Calculated properties

We ran PET-OMat-S (machine-learned potential) on MgZr (R-3m) and found that its volume is 23 Å^3/atom.
We ran rigid-ion Morse (force field) on alpha-quartz germanium dioxide (P3_221) (-2% biaxial strain in the (10-10) plane) and found that its volume is 16 Å^3/atom. In experiments on unstrained GeO2 (P3221), the volume is 13.53 Å³/atom (diffraction).
When ordered In0.75Ga0.25P (I422) (at 0.5 GPa) is calculated with GGA-PBE, the volume is 20 Å^3/atom.
We ran SevenNet-0 (machine-learned potential) on NiPt3Si4 (Pm) (+3% biaxial strain in the (100) plane) and found that its volume is 15 Å^3/atom.